r²SCAN predicts that SrScO [No. 63] has an atomic volume of 27 Å³ per atom.

r²SCAN predicts that a (001) slab of TcRu$_{3}$ [No. 51] has a surface energy per unit area of 3.0 J/m².

r²SCAN gives B2 FeCo a magnetic moment per atom of 2.4 μB per atom. As measured, it has a saturation moment per atom of 2.42 μB (magnetization).

r²SCAN gives InVF$_{6}$ [No. 148] (remark: the magnetic order is undecided) a maximum magnetic moment on an individual atom of 1.54 Bohr magnetons, a net magnetization of 0.22 T and a lowest energy among non-FM spin configurations, referenced to FM of 0.0 meV per magnetic atom.

r²SCAN predicts that FeB$_{2}$ [No. 11] has a G-modulus of 174 GPa and an elastic modulus of 429 GPa.

r²SCAN gives Mn$_{4}$NH$_{3}$ [No. 221] a calculated energy gap of 0.0 eV.

r²SCAN+U predicts that SrCr$_{3}$O$_{4}$ [No. 223] has a ΔH$_{f}$ of -2.2 eV per atom.

r²SCAN gives Zr$_{2}$FeN [No. 11] (remark: the magnetic order is undecided) a magnetic moment per atom of 0.5 μB per atom.